Calculated properties

## Sn2Pb2SSe3 (Pm), at 2 GPa
optB88-vdW results
mean atomic volume: 28.1 Å³/atom

## IrSn2 (Fm-3m), at 1 GPa
PBE results
mean atomic volume: 22.3 Å³/atom
observed: IrSn2 (Fm-3m) at ambient pressure: volume 21.22 Å³/atom (diffraction)

## NaCl-type strontium monotelluride, -1.5% biaxial strain in the (001) plane
PBEsol results
mean atomic volume: 35.2 Å³/atom

## Ti3V5C4 (P3m1)
PET-OMat-S (machine-learned potential) results
mean atomic volume: 11.6 Å³/atom